Computed values

Stillinger-Weber (force field) gives Hg4Zn4S3Te5 [P3m1, no. 156] (uniaxially strained by +3.6% along [1-100]) an energy relative to the unstrained structure of 5.180 meV per atom and a uniaxial normal stress (compression negative) of 1.690 GPa.
GGA-PBEsol gives ordered In0.5Ga0.5P [R-3m, no. 166] a product of resistivity and electron mean free path in the ab plane of 8.380 10⁻¹⁶ Ω m² and a c-axis resistivity–mean free path product of 8.925 10⁻¹⁶ Ω m².
MS2 predicts that Cu2Al2HfSnO8 [Imm2, no. 44] has a total magnetic moment per atom of 0.04 Bohr magnetons per atom.
SevenNet-0 (machine-learned potential) predicts that Na6PBi [P-6m2, no. 187] has an isotropic shear modulus μ (Hill approximation) of 6.57 GPa, a Young's modulus E in the Hill approximation of 17.61 GPa, a second-order elastic constant C11 of 27.35 GPa, a second-order elastic constant C12 of 19.86 GPa, a second-order elastic constant C13 of 8.48 GPa and a second-order elastic constant C33 of 37.31 GPa.
GGA-PBEsol gives Co6TiSiGe5 [P6mm, no. 183] (uniaxially strained by -0.75% along [0001]) a density of states within about 0.4 eV of the Fermi energy of 0.743 states/eV per atom, a spin polarization near EF of -0.22 %, a maximum site-projected spin moment of 0.062 Bohr magnetons, an energy relative to the unstrained structure of 0.862 meV per atom and a uniaxial normal stress (compression negative) of -2.761 GPa.
r2SCAN meta-GGA predicts that Li4Mn5Fe3O16 [Cm, no. 8] has a total magnetic moment per atom of 1.11 Bohr magnetons per atom.
GGA-PBEsol gives EuPd2 [Fd-3m, no. 227] (remark: doubtful) a density of states within about 0.2 eV of the Fermi energy of 1.645 states/eV per atom and a spin polarization near EF of 67.05 %.
PET-OMat-S (machine-learned potential) predicts that In4Al2N3P3 [Cm] (+4.5% shear strain between [010] and [100]) has an energy relative to the unstrained structure of 4.629 meV per atom and a stress in shear of 1.712 GPa.
PET-OMat-S (machine-learned potential) predicts that Ru2Ir5Co5 [P3m1, no. 156] (biaxially strained by -2.25% in the (0001) plane) has a cell volume per atom of 12.7 A^3/atom.
GGA-PBEsol predicts that Sn3SiGe4 [Amm2] (+0.8% uniaxial strain along [001]) has a density of states within about 0.2 eV of the Fermi energy of 0.092 states/eV per atom.
PET-OMat-S (machine-learned potential) gives Fe4Ni [Fmmm] (-2% biaxial strain in the (001) plane) an energy relative to the unstrained structure of 8.816 meV per atom and a mean in-plane stress σ∥ (positive = tensile) of -6.448 GPa.
GGA-PBE predicts that tetragonal hafnia (remark: doubtful: it includes the strain energy of another functional's geometry) has a relative energy E_rel (reference: Pca21 structure) of 27.79 meV per atom.
GGA-PBE gives PtZrP2 [P4/nmm, no. 129] a density of states within about 0.2 eV of the Fermi energy of 0.493 states/eV per atom.
DFT-LDA gives Ba2BiTaO6 [P4/mmm, no. 123] (12 GPa) a density of states within about 0.2 eV of the Fermi energy of 0.099 states/eV per atom.
MACE-MPA-0 (machine-learned potential) predicts that ZrNbO4 [P21] (remark: without LO-TO splitting) has an ω_max(Γ) of 606 cm⁻¹.
GFN1-xTB (tight binding) gives B3N2As [C2/m, no. 12] an incompressibility of 130 GPa.
GGA-PBEsol gives vacancy-ordered double perovskite rubidium hexachlorostannate (uniaxially strained by +1.5% along [110]) (remark: without LO-TO splitting) an ω_max(Γ) of 302 cm⁻¹. Experiment gives unstrained Rb2SnCl6 (Fm-3m) a highest zone-centre phonon of 318.2 cm⁻¹ (single crystal, 295 K, Raman).
DFT-LDA predicts that a 2D sheet of PtSSe (in-plane strain: +1.2%, biaxial) (remark: doubtful) has a valence band maximum below the vacuum level of 6.24 eV.
GGA-PBEsol predicts that Na2LiNi3O6 [P-1, no. 2] has a total magnetic moment per atom of 0.25 Bohr magnetons per atom.
GGA-PBE gives VCoSi [Pnma, no. 62] (biaxially strained by +0.5% in the (001) plane) a calculated VBM–CBM gap of 0.00 eV.
GGA-PBE gives low quartz (silicon dioxide) (biaxially strained by -1.2% in the (0001) plane) an electron effective mass m* of 0.49 mₑ. In experiments on SiO2 (amorphous), the electron mass is 0.5 m_e (film, tunnelling effective mass, thermally grown thin oxide, Fowler-Nordheim tunnelling).
GGA-PBEsol predicts that CoNiAl2 [P4mm, no. 99] has a calculated VBM–CBM gap of 0.00 eV.
GGA-PBEsol gives La2NiZnBi4 [P-4m2, no. 115] (4 GPa) a cell length a of 4.503 Å, a lattice parameter c of 9.614 Å, a theoretical density of 10.54 g/cc, an average nearest-neighbor distance ⟨dNN⟩ of 2.962 Å and an average distance from the Bi site to the atoms in its nearest-neighbour shell of 3.108 Å.
GGA-PBE gives Ni2In3 [P-3m1, no. 164] (8 GPa) a cell volume per atom of 17.2 A^3/atom. Experimentally, Ni2In3 (P-3m1) at ambient pressure has a volume of 17.65 Å³/atom (diffraction).